Computed values

GaMg2LiTe4 (I-4, #82) was studied in r2SCAN+rVV10, where its ΔE_f equals -0.86 eV atom⁻¹.
Within r2SCANh, RuHfIn14La16O48 (P-1, #2) is found to have a magnetization M of 0.00 μB/atom.
Within r2SCAN, BiSc2Sb (P4/mmm, #123) is found to have a ρ_calc of 6.64 g/cm^3, an E_compound − E_competing phases of 14 meV atom⁻¹, a cohesive energy of 4.20 eV atom⁻¹ and a DOS at the Fermi level of 0.16 per eV per atom.
VYO4 (I4_1/amd, #141) was studied in DD-r2SCANH with spin-orbit coupling, where its DD-r2SCANH minimum direct gap minus fundamental gap equals 0.00 eV.
Within r2SCAN, TiLi2N2 (P-3m1, #164) is found to have an atomic volume of 8.7 Å^3/atom.
Mo6Zn3Tl2O16 (R-3m, #166) was studied in HSE06, where its calculated minimum vertical gap between the valence and conduction bands equals 2.54 eV and its calculated E_g (with SOC) equals 2.43 eV.
Al2Ca2SrN4 (Cc, #9) was studied in an estimate of Ce³⁺'s light (PBEsol ΔSCF and a learned potential's force constants, scaled to measurement), where its est. Ce(III) 5d-to-4f transition energy in emission equals 1.65 eV.
Within r2SCAN, Pt6Ni10SiTe31 (P3m1, #156) is found to have a magnetization M of 0.00 μB/atom.
SrBa4O5 (I4/m, #87) was studied in PBE0, where its atomic volume equals 20.4 Å^3/atom.
Within r2SCAN+rVV10, Ba3(CN2)2 (P-3m1) is found to have an atomic volume of 25.3 Å^3/atom.
Ca3SrO4 (Pm-3m, #221) was studied in DD-r2SCANH with spin-orbit coupling, where its calculated band-gap energy equals 6.38 eV.
Within r2SCAN, ScNi4Ge (F-43m) is found to have a ρ_calc of 7.75 g/cm^3, an E_compound − E_competing phases of 133 meV atom⁻¹, a cohesive energy of 4.74 eV atom⁻¹ and a DOS at the Fermi level of 0.73 per eV per atom.